{"compound": "hexagonal ordered Ni2In0.5Ga0.5", "space_group": "P-6m2, No. 187", "method": "MACE-MPA-0 (machine-learned potential)", "mean atomic volume [Å^3/atom]": 13.0}
{"compound": "rhombohedral InGa3B4O12", "space_group": "R32, No. 155", "method": "r2SCAN", "mean atomic volume [Å^3/atom]": 9.5}
{"compound": "monoclinic Ti5S8", "space_group": "C2/m, No. 12", "method": "PBEsol", "mean atomic volume [Å^3/atom]": 17.3}
{"compound": "rhombohedral CsPbF3", "experiment": "volume 21.84 Å³/atom (diffraction)", "method": "PBEsol", "mean atomic volume [Å^3/atom]": 21.8}